At the GGA-PBEsol level, vacancy-ordered double perovskite Rb2SnCl6 (Fm-3m) (-3% uniaxial strain along [110]) (remark: doubtful) shows a hole effective mass (harmonic mean over directions) of 1.346 m_e.

At the PET-OMat-S (machine-learned potential) level, ordered InAs₀.₇₅P₀.₂₅ (P-43m) (+2.4% biaxial strain in the (001) plane) shows a volume per atom of 29 Å³ per atom.

At the PET-OMat-S (machine-learned potential) level, ordered Zr₀.₅Ti₀.₅O₂ (P2₁2₁2) shows a volume per atom of 12 Å³ per atom.

According to WC, L12 Fe₃Pt has a DOS within ~0.2 eV of EF of 1.099 states/eV per atom, a mean carrier speed at the Fermi energy of 3.151 10⁵ m/s, a spin polarization near the Fermi level of -63.15 % and a maximum local spin moment of 2.783 μB. Experiment gives it an ordered moment of 2.7 μB (for Fe).